Simulation summary

DFT-PBE predicts that the (110) surface of NbNO [I41md] (4.2 Å film) has a calculated E_gap of 1.07 eV. Measurements on NbNO (P21/c) find a band gap of 2.1 eV (film).
PBE+D3 predicts that Al4PAs3 [Cm] has a calculated E_gap of 1.45 eV.
GLLB-SC gives a nanosheet of BN [P-6m2] (4 layers thick) a calculated E_gap of 7.29 eV. Measurements on BN (P-6m2) find an optical gap of 6.1 eV (film, 1 layer, 10 K, deep-UV reflectance and photoluminescence).
DFT-PBE predicts that BaMn2As2 [I4/mmm] (remark: not the ground state) has a calculated E_gap of 0.00 eV. As measured, BaMn2As2 (I4/mmm) has a band gap of 0.86 eV (single crystal, infrared transmission).
r2SCAN0 gives GeSi2N4 [Pm] a calculated E_gap of 6.55 eV.
DFT-r2SCAN gives a (0001)-oriented film of Ge3N4 (approximately 8 Å thick, with P on the outermost N sites) a calculated E_gap of 1.27 eV.
HSE06@PBE gives Ca4HfSn3O12 [P-1] a calculated E_gap of 5.17 eV.
SCAN gives HfZrTi2Nb2N6 [C2] a calculated E_gap of 0.00 eV.
DFT-PBE predicts that the (11-20) surface of Al4P2AsSb [R3m] (4.1 Å film) has a calculated E_gap of 1.95 eV.
DFT (LDA) gives the (1 1 0) surface of Pt [Fm-3m] (7.0 Å slab) a calculated E_gap of 0.00 eV. In the lab, bulk Pt (Fm-3m) shows a band gap of 0 eV (a metal, no gap).
PBE0 gives the (11-20) surface of MgInAlO4 [R3m] (6.6 Å slab) a calculated E_gap of 4.01 eV.
HSE06@PBE predicts that SnGe2S3Se3 [P31m] has a calculated E_gap of 0.83 eV.
DFT-r2SCAN gives the (1 0 0) surface of BeCdSn2P4 [I-4] (14.2 Å slab) a calculated E_gap of 0.18 eV.
HSEsol gives a sheet of BiBr3 a calculated E_gap of 3.79 eV.
HSEsol gives TiVO4 [Pmn2_1] a calculated E_gap of 2.43 eV.
DFT-PBEsol gives the (1 1 0) surface of Fe2CoMn [P4/mmm] (7.8 Å slab) a calculated E_gap of 0.00 eV.
PBE0 predicts that Na3LiCr2O8 [Amm2] has a calculated E_gap of 4.90 eV.
LDA+U predicts that Pb2TiSnO6 [R3m] has a calculated E_gap of 2.44 eV.
DFT-PBEsol predicts that the (1 1 1) surface of GdPt3 [Pm-3m] (7.1 Å slab) has a calculated E_gap of 0.00 eV.
DFT-HSE06 gives the (0 1 0) surface of KHS [P2_1/m] (12.2 Å slab) a calculated E_gap of 4.22 eV.
HSE06@PBE predicts that a sheet of Hf3ZrS4Se4 [P3m1] (1 layer) has a calculated E_gap of 1.54 eV.
DFT-r2SCAN predicts that the (10-11) surface of hcp Re [P63/mmc] (10.5 Å film) has a calculated E_gap of 0.00 eV. Experimentally, bulk Re (P63/mmc) has a band gap of 0 eV (a metal, no gap).
DFT (LDA) predicts that SnGe5N8 [Pm] has a calculated E_gap of 1.56 eV.
HSE06@PBE predicts that the (0 1 0) surface of GaAlAs2 [Cm] (10.0 Å slab) has a calculated E_gap of 1.97 eV.